{"formula": "BaMgO4", "sg": "No. 123", "xc": "HSE", "computed minimum direct band gap [eV]": 2.68}
{"formula": "NiPt(CN)6 (nickel hexacyanoplatinate)", "sg": "No. 225", "xc": "HSE", "computed minimum direct band gap [eV]": 6.13}
{"formula": "CdHf2N4Zn", "sg": "No. 160", "xc": "HSE", "computed minimum direct band gap [eV]": 2.83}
{"formula": "Ba6Mg11F34", "sg": "P-1", "xc": "r²SCAN", "computed minimum direct band gap [eV]": 7.74}
{"formula": "HXeF", "sg": "R3m", "xc": "HSE", "computed minimum direct band gap [eV]": 5.84, "computed energy gap including spin-orbit interaction [eV]": 5.27}
{"formula": "MgO3Pt", "sg": "No. 12", "xc": "HSE", "computed minimum direct band gap [eV]": 3.56}
{"formula": "Ca3WO6 (tricalcium tungstate)", "sg": "No. 148", "xc": "r2SCAN+U", "computed minimum direct band gap [eV]": 3.91}
{"formula": "Sr2CeO4 (distrontium cerate)", "sg": "No. 62", "xc": "HSE", "computed minimum direct band gap [eV]": 3.48}
{"formula": "AlBe8CoRuSi", "sg": "No. 160", "xc": "r²SCAN", "computed minimum direct band gap [eV]": 0.86}
{"formula": "Sr(N3)2 (strontium azide)", "sg": "No. 70", "xc": "PBE0", "computed minimum direct band gap [eV]": 5.75, "crystal density [g/cc]": 2.68, "expt.": "density = 2.73 g/cm³"}
{"formula": "Cs2IInSe2", "sg": "No. 119", "xc": "HSE", "computed minimum direct band gap [eV]": 2.33, "computed energy gap including spin-orbit interaction [eV]": 2.20}
{"formula": "M'-yttrium tantalate", "sg": "No. 13", "xc": "r²SCAN", "computed minimum direct band gap [eV]": 4.97, "expt.": "YTaO4 (C2/c): band gap = 5.0 eV (transmittance)"}